## Al2GaN3 (I4/mmm)
LDA results
average volume per atom: 8.5 Å3/atom

## half-Heusler AuScSn, pressurized to 1.5 GPa
PBEsol results
average volume per atom: 21.7 Å3/atom
measured: AuScSn (F-43m) at ambient pressure: volume = 22.04 Å³/atom (diffraction)

## Al3GaN4 (I-42m)
PBE results
average volume per atom: 10.9 Å3/atom

## famatinite Cu3SbS4 (I-42m)
revPBE results
average volume per atom: 20.6 Å3/atom
measured: volume = 19.55 Å³/atom (diffraction)

## AlB2-type B2Y, ε_biax = -1.5% in the (10-10) plane
PET-MAD-S 1.6 (machine-learned potential) results
average volume per atom: 11.9 Å3/atom
measured: unstrained B2Y (P6/mmm): volume = 12.12 Å³/atom (diffraction)

## HgS (P3_121)
PBEsol results
average volume per atom: 20.6 Å3/atom
measured: volume = 23.55 Å³/atom (diffraction)

## wurtzite SZn (P6_3mc)
LDA results
average volume per atom: 19.0 Å3/atom
measured: volume = 19.81 Å³/atom (diffraction)

## N4NbTaTi2 (Cmmm)
PET-MAD-S 1.6 (machine-learned potential) results
average volume per atom: 10.2 Å3/atom